DFT results

Crystal & Space group & System & Theory & Remark & Result & lab value \\
\hline
MnHg & Pm-3m & - & LDA (VWN) & - & electronic DOS in a window of about ±0.4 eV centered on the Fermi energy 0.641 states/eV per atom; largest on-site spin moment 3.402 μB & ordered moment = 3.7 μB (powder, for Mn, neutron diffraction) \\
Zr4Hf3N7 & C2/m & (001) biaxial strain, ε = +2% & DFT-PBEsol & - & electronic DOS in a window of about ±0.4 eV centered on the Fermi energy 0.302 states/eV per atom; ΔE vs. the undeformed cell 14.07 meV per atom; direction-averaged in-plane stress σip (positive for tension) 9.603 GPa & - \\
BiVSe2Te2 & P2/m & - & PBE+D3(BJ) & - & electronic DOS in a window of about ±0.4 eV centered on the Fermi energy 0.559 states/eV per atom; largest on-site spin moment 1.135 μB & - \\
Fe3CoPt4Ni4 & Pmm2 & - & DFT-PBEsol & - & electronic DOS in a window of about ±0.4 eV centered on the Fermi energy 0.897 states/eV per atom; spin polarization ratio near the Fermi energy -51.87 %; largest on-site spin moment 3.054 μB & - \\
HfZrTiN3 & P-6m2 & (0001) biaxial strain, ε∥ = +1%, ε⊥ = 0 & DFT-PBE & - & electronic DOS in a window of about ±0.4 eV centered on the Fermi energy 0.302 states/eV per atom; ΔE vs. the undeformed cell 4.186 meV per atom; direction-averaged in-plane stress σip (positive for tension) 6.157 GPa & - \\
GeFe2O4 & Fd-3m & 3 GPa & DFT-PBE & - & electronic DOS in a window of about ±0.4 eV centered on the Fermi energy 0.472 states/eV per atom; spin polarization ratio near the Fermi energy -98.87 %; largest on-site spin moment 3.401 μB & GeFe2O4 (Fd-3m): ordered moment = 4.05 μB (for Fe, the largest amplitude of a modulated moment, at 1.8 K, by neutron diffraction, on a powder) \\
PdTeSe & P21/c & -0.8% uniaxial strain along [001] & DFT-PBEsol & doubtful: this method may have relaxed the cell to another structure than the given one & electronic DOS in a window of about ±0.4 eV centered on the Fermi energy 0.568 states/eV per atom; ΔE vs. the undeformed cell 0.398 meV per atom; uniaxial tensile stress (negative in compression) -0.737 GPa & - \\
AuNi2 & I4/mmm & spins alternating (110) planes & DFT-PBE & doubtful & electronic DOS in a window of about ±0.4 eV centered on the Fermi energy 1.455 states/eV per atom & - \\
InCuO & Cmme & - & DFT (r2SCAN) & doubtful: the average over energy may be far from the value at the Fermi level itself, and can even change the other way & electronic DOS in a window of about ±0.4 eV centered on the Fermi energy 0.183 states/eV per atom & - \\
manganese tetraboride & Pnnm & (110)-layered antiferromagnetic order & DFT-PBE & - & electronic DOS in a window of about ±0.4 eV centered on the Fermi energy 0.198 states/eV per atom; largest on-site spin moment 0.644 μB; total energy relative to the ferromagnetically initialized calculation -5.88 meV per Mn atom & - \\
Ni2Si5 & P4/mmm & - & DFT-PBE & - & electronic DOS in a window of about ±0.4 eV centered on the Fermi energy 0.345 states/eV per atom & - \\
δ3-molybdenum mononitride & - & [0001] axis strained by -3%, remaining dimensions unchanged & DFT (r2SCAN) & doubtful: the average over energy may be far from the value at the Fermi level itself, and can even change the other way & electronic DOS in a window of about ±0.4 eV centered on the Fermi energy 0.345 states/eV per atom & - \\
Pt4Na7Sb & R3m & constrained to the Pt4Bi7Sb lattice & WC & - & electronic DOS in a window of about ±0.4 eV centered on the Fermi energy 0.312 states/eV per atom & - \\
Hf6C5N & P-3m1 & - & PW91 & - & electronic DOS in a window of about ±0.4 eV centered on the Fermi energy 0.148 states/eV per atom & - \\
four-layer hexagonal barium ruthenium trioxide & - & - & DFT (r2SCAN) & doubtful & electronic DOS in a window of about ±0.4 eV centered on the Fermi energy 0.579 states/eV per atom & - \\
TiHf2NbO8 & Pmmm & - & SCAN & doubtful & electronic DOS in a window of about ±0.4 eV centered on the Fermi energy 0.233 states/eV per atom; spin polarization ratio near the Fermi energy 37.74 % & - \\
W2Mn3Si & P63/mmc & -3.6% uniaxial strain along [0001], other dimensions held & SCAN & - & electronic DOS in a window of about ±0.4 eV centered on the Fermi energy 0.719 states/eV per atom; spin polarization ratio near the Fermi energy 38.09 %; largest on-site spin moment 1.606 μB & - \\
Nb2WMoSe8 & Imm2 & - & DFT (LDA) & - & electronic DOS in a window of about ±0.4 eV centered on the Fermi energy 0.396 states/eV per atom & - \\
Al6N5P & P3m1 & (0001) biaxial strain, ε = -2% & DFT (r2SCAN) & - & electronic DOS in a window of about ±0.4 eV centered on the Fermi energy 0.077 states/eV per atom; direction-averaged in-plane stress σip (positive for tension) -6.829 GPa & - \\
Nb2Mo4Co7 & R3m & - & DFT-PBE & - & electronic DOS in a window of about ±0.4 eV centered on the Fermi energy 1.226 states/eV per atom; spin polarization ratio near the Fermi energy -2.96 %; largest on-site spin moment 0.710 μB & - \\
Hf5NbN6 & C2/m & (001) biaxial strain, ε∥ = +1.5%, ε⊥ = 0 & DFT-PBE & - & electronic DOS in a window of about ±0.4 eV centered on the Fermi energy 0.310 states/eV per atom; ΔE vs. the undeformed cell 9.697 meV per atom; direction-averaged in-plane stress σip (positive for tension) 8.850 GPa & - \\
Ca3TiCAs2 & P-6m2 & - & DFT-PBEsol & - & electronic DOS in a window of about ±0.4 eV centered on the Fermi energy 0.629 states/eV per atom; largest on-site spin moment 0.593 μB & - \\
Ga2ScB3P6 & P3m1 & on the lattice of Ga2AlB3P6 & rev-vdW-DF2 & - & electronic DOS in a window of about ±0.4 eV centered on the Fermi energy 0.346 states/eV per atom & - \\
Hf3Ti4N7 & Immm & +1.2% shear strain between [100] and [010] & DFT-PBE & - & electronic DOS in a window of about ±0.4 eV centered on the Fermi energy 0.390 states/eV per atom; ΔE vs. the undeformed cell 0.693 meV per atom; σ_shear 1.751 GPa & - \\
SnCdSSe & Pmc21 & constrained to the SnGeSSe lattice & r2SCAN+rVV10 & - & electronic DOS in a window of about ±0.4 eV centered on the Fermi energy 0.160 states/eV per atom & - \\
Ti5S8 & C2/m & -1.2% biaxial strain in the (001) plane & revPBE & - & electronic DOS in a window of about ±0.4 eV centered on the Fermi energy 0.560 states/eV per atom & - \\
Mg2HgIn2Ga & Pm & - & DFT (LDA) & - & electronic DOS in a window of about ±0.4 eV centered on the Fermi energy 0.364 states/eV per atom & - \\
TiMoTe4 & P-3m1 & -3% biaxial strain in the (0001) plane & revTPSS & - & electronic DOS in a window of about ±0.4 eV centered on the Fermi energy 0.537 states/eV per atom & - \\
MnCoNi2 & Pmmm & +1.5% biaxial strain in the (010) plane & DFT-PBE & - & electronic DOS in a window of about ±0.4 eV centered on the Fermi energy 1.204 states/eV per atom; largest on-site spin moment 2.896 μB & - \\
Ir4Pd4GeSi7 & Pm & strained +4.5% in shear between [010] and [001] & DFT-PBE & - & electronic DOS in a window of about ±0.4 eV centered on the Fermi energy 0.261 states/eV per atom; ΔE vs. the undeformed cell 7.464 meV per atom; σ_shear 3.518 GPa & - \\
OsFe2Pt & P4/mmm & - & DFT-PBEsol & - & electronic DOS in a window of about ±0.4 eV centered on the Fermi energy 1.047 states/eV per atom; largest on-site spin moment 2.329 μB & - \\
W3ReO12 & Cm & 5 GPa & SCAN & - & electronic DOS in a window of about ±0.4 eV centered on the Fermi energy 0.114 states/eV per atom & - \\